When AgAuO$_3$ [No. 9] is calculated with r2SCAN+rVV10, the E$_{form}$ is -0.1 eV/atom.
When Br3 Cs1 Mg1 [P6<sub>3</sub>/mmc] is calculated with r2SCAN+rVV10, the E$_{form}$ is -1.9 eV/atom.
We ran LDA on CsCd$_5$Tl$_4$ [No. 183] and found that its E$_{form}$ is 0.0 eV/atom.
When LuRh2As2 [I4/mmm] is calculated with r2SCAN, the E$_{form}$ is -0.8 eV/atom.
We ran r2SCAN+rVV10 on TlGe$_2$IBr$_4$ [No. 140] and found that its E$_{form}$ is -0.6 eV/atom.
When ScRh$_4$Be$_6$ [No. 187] is calculated with r2SCAN, the E$_{form}$ is -0.4 eV/atom.
We ran r2SCAN on Ca$_2$Hg$_2$Te [No. 166] and found that its E$_{form}$ is -1.0 eV/atom.
We ran r2SCAN+rVV10 on BiPtTe [No. 156] and found that its E$_{form}$ is -0.4 eV/atom.
We ran r2SCAN+rVV10 on Ca$_2$H$_2$(CN$_2$) [No. 164] and found that its E$_{form}$ is -0.9 eV/atom.
We ran r2SCAN+rVV10 on RaPbHf$_2$S$_6$ [No. 146] and found that its E$_{form}$ is -1.7 eV/atom.
We ran r2SCAN on Ca$_2$Tl$_3$In [No. 164] and found that its E$_{form}$ is -0.4 eV/atom.
When Ga7Ge2Sb9H2 [Amm2] is calculated with r2SCAN, the E$_{form}$ is -0.1 eV/atom.
We ran r2SCAN+rVV10 on YScCl$_6$ [No. 146] and found that its E$_{form}$ is -2.6 eV/atom.
When Hf$_6$Be$_{22}$B [No. 225] is calculated with r2SCAN, the E$_{form}$ is -0.1 eV/atom.
We ran r2SCAN+rVV10 on CsK$_4$LiSb$_2$ [No. 194] and found that its E$_{form}$ is -0.6 eV/atom.
We ran r2SCAN+D4 on tellurobismuthite (Bi$_2$Te$_3$) and found that its E$_{form}$ is -0.3 eV/atom. In experiments on Bi2Te3 (R-3m), the formation enthalpy is -79.1 kJ/mol (at 298 K, by electromotive force measurements).
We ran r2SCAN+rVV10 on ThBiPo [No. 129] and found that its E$_{form}$ is -0.7 eV/atom.
When Ca$_2$Pb [No. 194] is calculated with r2SCAN+rVV10, the E$_{form}$ is -0.7 eV/atom. In the lab, Ca2Pb (orthorhombic, Pnma) shows a formation enthalpy of -209.2 kJ/mol, or -0.7227 eV/atom (298 K).
We ran r2SCAN on Mg2Ru2Ge [P4/mbm] and found that its E$_{form}$ is -0.2 eV/atom.
When V$_2$Re$_2$RuSi [No. 65] is calculated with r2SCAN, the E$_{form}$ is -0.5 eV/atom.
When HgIBr [No. 59] is calculated with r2SCAN+rVV10, the E$_{form}$ is -0.4 eV/atom.
We ran r2SCAN+rVV10 on Zr$_4$PdAl [No. 97] and found that its E$_{form}$ is -0.4 eV/atom.
When HfGaAlSi [I-4m2] is calculated with r2SCAN, the E$_{form}$ is -0.3 eV/atom.
We ran PBEsol on ScAgSb$_2$ [No. 129] and found that its E$_{form}$ is -0.5 eV/atom.
We ran r2SCAN on LiBa2NF2 [Immm] and found that its E$_{form}$ is -2.3 eV/atom.
When AgNbBr3Cl3 [C2] is calculated with r2SCAN+rVV10, the E$_{form}$ is -1.1 eV/atom.
We ran r2SCAN+rVV10 on CaAl$_2$Te$_4$ [No. 15] and found that its E$_{form}$ is -0.9 eV/atom.
When RbHgCrO$_4$ [No. 12] is calculated with r2SCAN+rVV10, the E$_{form}$ is -1.7 eV/atom.
We ran r2SCAN+rVV10 on Tl2BaTe4 [I422] and found that its E$_{form}$ is -0.7 eV/atom.
We ran r2SCAN on MgH$_2$ [No. 205] and found that its E$_{form}$ is -0.2 eV/atom. When MgH2 (P42/mnm) is measured, the formation enthalpy is -74.7 kJ/mol (from hydrogen absorption/desorption, DSC and Sieverts).
When YbGa2 [P63/mmc] is calculated with r2SCAN, the E$_{form}$ is -0.7 eV/atom.
We ran r2SCAN on PbTaSeS [No. 156] and found that its E$_{form}$ is -0.9 eV/atom.